DFT results

[MS-B86bl] TiAl3 (titanium trialuminide) in #12, substitutional scandium impurity at the titanium site (Sc(Ti)), site fraction 1/9: near-Fermi-level density of states (DOS, window half-width ≈ 0.4 eV) = 0.515 states/eV per atom
[r2SCAN] TiIrSi in #62, neutral antisite iridium on the silicon sublattice (Ir(Si)), 24-atom host supercell: near-Fermi-level density of states (DOS, window half-width ≈ 0.4 eV) = 0.577 states/eV per atom
[r2SCAN] SrPt5 in #191, substitutional cobalt impurity at the platinum site (Co(Pt)) (6-fold site), site fraction 1/30: near-Fermi-level density of states (DOS, window half-width ≈ 0.4 eV) = 0.697 states/eV per atom, spin polarization around the Fermi energy = -7.88 %, maximum spin magnetic moment on a single atom = 2.138 μB
[GAM] nickel aluminum oxide spinel, substitutional cobalt impurity at the nickel site (Co(Ni)), doped with 12.5% cobalt (remark: doubtful: the cells may differ in a second way, such as a distortion that only some of them made, so their differences needn't come from the stated change): near-Fermi-level density of states (DOS, window half-width ≈ 0.4 eV) = 0.442 states/eV per atom
[LDA] Mn2Ga5 in #127: near-Fermi-level density of states (DOS, window half-width ≈ 0.4 eV) = 0.476 states/eV per atom, spin polarization around the Fermi energy = -20.05 %, maximum spin magnetic moment on a single atom = 2.006 μB; vs expt.: ordered moment 1.777 μB (for Mn, neutron diffraction)
[OFR2] ordered Hf2In0.5Ga0.5 in #124, neutral vacancy on the indium sublattice (V(In)), 24-atom host supercell: near-Fermi-level density of states (DOS, window half-width ≈ 0.4 eV) = 0.975 states/eV per atom
[r2SCAN] ordered CaZn0.75Cd0.25 in #69: near-Fermi-level density of states (DOS, window half-width ≈ 0.4 eV) = 0.633 states/eV per atom
[PBEsol] inverse spinel nickel cobalt oxide in #74, neutral vacancy on the oxygen sublattice (V(O)) (next to 3 Co and 1 Ni), 28-atom host supercell (remark: doubtful): near-Fermi-level density of states (DOS, window half-width ≈ 0.4 eV) = 0.580 states/eV per atom, spin polarization around the Fermi energy = -59.42 %, M_tot per cell = 8 μB, maximum spin magnetic moment on a single atom = 2.239 μB
[HSE06] V5RuGe2 in #115, substitutional iron impurity at the ruthenium site (Fe(Ru)), site fraction 1/4: near-Fermi-level density of states (DOS, window half-width ≈ 0.4 eV) = 0.404 states/eV per atom
[PBEsol] L12 PtNi3 in Pm-3m, Sb substituting for Pt, 1 in 8: near-Fermi-level density of states (DOS, window half-width ≈ 0.4 eV) = 1.537 states/eV per atom, spin polarization around the Fermi energy = -43.74 %, M_tot per cell = 15.22 μB, maximum spin magnetic moment on a single atom = 0.629 μB
[PBEsol] Sc2RuCo in #225, substitutional aluminum impurity at the cobalt site (Al(Co)), site fraction 1/8: near-Fermi-level density of states (DOS, window half-width ≈ 0.4 eV) = 0.557 states/eV per atom
[r2SCAN] Tc2P3 in #12, neutral vacancy on the technetium sublattice (V(Tc)) (6-fold site), 30-atom host supercell: near-Fermi-level density of states (DOS, window half-width ≈ 0.4 eV) = 0.326 states/eV per atom
[LDA] SrMg5 in #123 (remark: doubtful): near-Fermi-level density of states (DOS, window half-width ≈ 0.4 eV) = 0.484 states/eV per atom
[mTASK] TiSi4TaC6 in #156, substitutional germanium impurity at the silicon site (Ge(Si)) (site 1 of 4), site fraction 1/16: near-Fermi-level density of states (DOS, window half-width ≈ 0.4 eV) = 0.147 states/eV per atom
[HISS] CrRh3 in #187, substitutional copper impurity at the rhodium site (Cu(Rh)) (next to 3 Cr and 9 Rh), site fraction 1/27 (remark: doubtful: the cell isn't fully relaxed): near-Fermi-level density of states (DOS, window half-width ≈ 0.4 eV) = 0.640 states/eV per atom
[PBEsol] Ru8GeSi7 in P4/mmm, neutral Ru vacancy (next to 8 Si), 32-atom cell: near-Fermi-level density of states (DOS, window half-width ≈ 0.4 eV) = 0.259 states/eV per atom
[r2SCAN] Pt2Si in I4/mmm: near-Fermi-level density of states (DOS, window half-width ≈ 0.4 eV) = 0.252 states/eV per atom, G_Hill = 79.42 GPa, Young's modulus (Voigt–Reuss–Hill average) = 213.5 GPa, C11 = 327.5 GPa, C12 = 221.8 GPa, C13 = 171.8 GPa
[r2SCAN+D3(BJ)] Hf3V2Se9Te in P3m1, Bi substituting for V (next to 6 Se), 1 in 6: near-Fermi-level density of states (DOS, window half-width ≈ 0.4 eV) = 0.282 states/eV per atom, spin polarization around the Fermi energy = 62.36 %, M_tot per cell = 4.577 μB, maximum spin magnetic moment on a single atom = 1.534 μB
[r2SCAN] CoNi3Al4 in #47, substitutional tin impurity at the aluminum site (Sn(Al)) (next to 4 Co and 4 Ni), site fraction 1/16: near-Fermi-level density of states (DOS, window half-width ≈ 0.4 eV) = 0.436 states/eV per atom, spin polarization around the Fermi energy = -14.64 %, M_tot per cell = 3.705 μB, maximum spin magnetic moment on a single atom = 0.902 μB
[SCAN+rVV10] Ca3Au4Sn in #166: near-Fermi-level density of states (DOS, window half-width ≈ 0.4 eV) = 0.372 states/eV per atom
[PBEsol] Ta4NbW11 in P-4m2, neutral Ta vacancy (next to 8 W), 32-atom cell: near-Fermi-level density of states (DOS, window half-width ≈ 0.4 eV) = 0.581 states/eV per atom
[PBEsol] SrZnSn2 in #11: near-Fermi-level density of states (DOS, window half-width ≈ 0.4 eV) = 0.252 states/eV per atom
[LDA] W2TlInO2Br8 in P-1: near-Fermi-level density of states (DOS, window half-width ≈ 0.4 eV) = 0.556 states/eV per atom
[r2SCAN] Mn2Fe9Co in #187, substitutional ruthenium impurity at the iron site (Ru(Fe)) (site 1 of 5), doped with 11.1% ruthenium (remark: not the ground state; doubtful): near-Fermi-level density of states (DOS, window half-width ≈ 0.4 eV) = 0.981 states/eV per atom, spin polarization around the Fermi energy = -58.16 %, M_tot per cell = 31.24 μB, maximum spin magnetic moment on a single atom = 3.659 μB
[HSE06] Sr2PdAg in #11, neutral oxygen interstitial defect (O(i)), 32-atom host supercell: near-Fermi-level density of states (DOS, window half-width ≈ 0.4 eV) = 0.372 states/eV per atom
[SOGGA] Ga3Al2N4P in #8: near-Fermi-level density of states (DOS, window half-width ≈ 0.4 eV) = 0.096 states/eV per atom
[LDA] BaYP2O8 in #164: near-Fermi-level density of states (DOS, window half-width ≈ 0.4 eV) = 0.755 states/eV per atom
[HSE06] Ti2Mo2C3 in #166, neutral vacancy on the carbon sublattice (V(C)) (next to 3 Mo and 3 Ti), 28-atom host supercell: near-Fermi-level density of states (DOS, window half-width ≈ 0.4 eV) = 0.299 states/eV per atom
[MS-B86bl] Au4Ag4Sn in I4/mmm: near-Fermi-level density of states (DOS, window half-width ≈ 0.4 eV) = 0.283 states/eV per atom
[r2SCAN] NbMoB in #11: near-Fermi-level density of states (DOS, window half-width ≈ 0.4 eV) = 0.354 states/eV per atom
[HISS] NbIr7 in #225, neutral vacancy on the iridium sublattice (V(Ir)) (next to 12 Ir), 32-atom host supercell: near-Fermi-level density of states (DOS, window half-width ≈ 0.4 eV) = 0.487 states/eV per atom
[LDA] Sc3GeTe2 in C2/c, Sb substituting for Ge, 1 in 6: near-Fermi-level density of states (DOS, window half-width ≈ 0.4 eV) = 0.464 states/eV per atom